Computed values

Cd$_{3}$FeLu$_{4}$ (space group P4/mmm)
functional: PBEsol
softest optical mode frequency at q = 0 (negative if unstable): 42.24 cm-1

Ga2 S1 Se1 Te1 (space group Cc), applied [010]–[001] shear of +1.5%
functional: PBEsol
remark: doubtful
conduction-band effective mass: 0.35 m_e

ordered CaHf$_{0.5}$Ti$_{0.5}$O$_{3}$ (space group I4/m), under 6 GPa pressure
functional: GLLB-SC
remark: doubtful
conduction-band effective mass: 1.14 m_e

L10 AuAg (space group P4/mmm)
functional: LDA
electronic density of states near the Fermi level (within about 0.2 eV): 0.293 states/eV per atom
⟨v$_{F}$⟩: 12.02 10⁵ m/s

TiWRu3Al3 (space group Pmm2)
functional: SCAN
remark: doubtful: it includes the strain energy of another functional's geometry
enthalpy of formation: -0.37 eV/atom

LuMg$_{2}$SbO$_{6}$ (space group R3), in the Mg$_{2}$ScSbO$_{6}$ lattice
functional: DD-PBE0
computed band gap E$_{g}$: 6.34 eV

platinum(IV) sulfide (space group R-3m), under 2 GPa pressure
functional: DD-r2SCANH
computed direct band gap: 1.951 eV

LiTa3O8 (space group P21/c)
functional: PBEsol
softest optical mode frequency at q = 0 (negative if unstable): 46.50 cm-1
⟨ε$_{∞}$⟩: 5.133
long-wavelength index of refraction (isotropic average): 2.266

BiScPb$_{2}$O$_{6}$ (space group Fm-3m)
functional: WC
cell volume per atom: 14.0 Å³/atom

ordered W$_{0.5}$Mo$_{0.5}$S$_{0.25}$Se$_{1.75}$ (space group P3m1), under biaxial strain of +1.5% in the (0001) plane, other dimensions fixed
functional: PBEsol
computed direct band gap: 0.666 eV

Mo$_{3}$W$_{4}$ (space group R-3m)
functional: r2SCAN
cell volume per atom: 15.8 Å³/atom

S (space group I4/mmm)
functional: HSE06+D3(BJ)
softest optical mode frequency at q = 0 (negative if unstable): 204.6 cm-1

VPd5 (space group Cmmm), -0.8% biaxial strain in the (100) plane
functional: PBEsol
net spin moment: 0.09 μ_B/atom

PtCo2PdNi4 (space group Pmmm), -0.5% uniaxial strain along [100]
functional: PBEsol
electronic density of states near the Fermi level (within about 0.2 eV): 1.442 states/eV per atom
spin polarisation in the vicinity of the Fermi level: -75.90 %
max. atomic spin moment m$_{s}$: 1.783 μ_B
energy difference ΔE with respect to the unstrained lattice: 0.154 meV atom⁻¹
uniaxial stress σ (positive in tension): -0.838 GPa

Zn$_{5}$FeY (space group P4/mmm)
functional: r2SCAN
remark: not the ground state
cell volume per atom: 17.6 Å³/atom

Pt3Co3Al2 (space group Pmmm)
functional: r2SCAN
net spin moment: 0.65 μ_B/atom

Ti$_{2}$ZrBa$_{3}$O$_{9}$ (space group Amm2), under 3 GPa pressure
functional: PBEsol
cell volume per atom: 13.0 Å³/atom

CoRu$_{4}$V$_{5}$ (space group P4/mmm), under biaxial strain of -2.25% in the (001) plane, other dimensions fixed
functional: r2SCAN
spin polarisation in the vicinity of the Fermi level: 63.86 %
max. atomic spin moment m$_{s}$: 1.485 μ_B
energy difference ΔE with respect to the unstrained lattice: 24.98 meV atom⁻¹
mean biaxial stress (tension positive): -13.41 GPa

CrAs$_{2}$Se$_{6}$ (space group R3)
functional: TM
remark: doubtful: the average over energy may be far from the value at the Fermi level itself, and can even change the other way
spin polarisation in the vicinity of the Fermi level: 63.10 %

CeFeSi2 (space group Cmcm)
functional: HSE06
remark: doubtful: the k-mesh, or the interpolation on it, may be too coarse
electronic density of states near the Fermi level (within about 0.2 eV): 0.654 states/eV per atom

scheelite-type BaWO4 (space group I41/a), -2.25% biaxial strain in the (001) plane
functional: r2SCAN
lattice parameter a: 5.526 Å
length of lattice vector c: 12.97 Å
density: 6.460 g/cc
average distance from each atom to its closest neighbor: 1.947 Å
smallest first-neighbour distance of tungsten: 1.791 Å
distance from tungsten to the furthest atom in its first coordination sphere: 1.791 Å
measured: unstrained BaWO4 (I41/a): a = 5.61, c = 12.71 Å; unstrained BaWO4 (tetragonal, I41/a): density = 6.35 g/cm³

MnTi (space group P4/nmm)
functional: r2SCAN
computed band gap E$_{g}$: 0.00 eV

Al$_{2}$PtIrMg$_{4}$ (space group P-6m2)
functional: LAK
electronic density of states near the Fermi level (within about 0.2 eV): 0.426 states/eV per atom

Cu5PtNi2 (space group I4/mmm)
functional: EAM (force field)
cell volume per atom: 11.5 Å³/atom

LiP3O8 (space group C2/m)
functional: SevenNet-0 (machine-learned potential)
remark: without LO-TO splitting
highest phonon wavenumber at q = 0 (without LO–TO splitting): 1255 cm-1

TiSiC2 (space group P63mc)
functional: B3LYP
computed band gap E$_{g}$: 2.10 eV

MgGe3S2Se2 (space group R-3m)
functional: PBEsol
remark: doubtful
conduction-band effective mass: 0.19 m_e

In$_{3}$AgSb$_{2}$Te$_{2}$ (space group P-4m2)
functional: PBEsol
cell volume per atom: 33.9 Å³/atom

AgRaSF (space group P4/nmm), ε_[001] = +3%, uniaxial
functional: PBEsol
computed band gap E$_{g}$: 1.17 eV

Co$_{2}$Ni$_{3}$ (space group C2/c)
functional: PBEsol
electronic density of states near the Fermi level (within about 0.2 eV): 1.121 states/eV per atom
spin polarisation in the vicinity of the Fermi level: -69.15 %
Hill-averaged shear modulus G$_{H}$: 106.2 GPa
E$_{Hill}$: 277.2 GPa
max. atomic spin moment m$_{s}$: 1.703 μ_B
Poisson's ratio (Voigt–Reuss–Hill average): 0.305
measured: Co0.4Ni0.6 (alloy, Fm-3m): Young's modulus = 199.07 GPa (film, electrodeposited)

PdNiK$_{4}$Te$_{4}$ (space group C2/m)
functional: evGW0@PBEsol
computed direct band gap: 1.105 eV

ordered In$_{0.5}$Ga$_{0.5}$P$_{0.25}$Sb$_{0.75}$ (space group P3m1), under 4 GPa pressure
functional: r2SCAN
cell volume per atom: 27.8 Å³/atom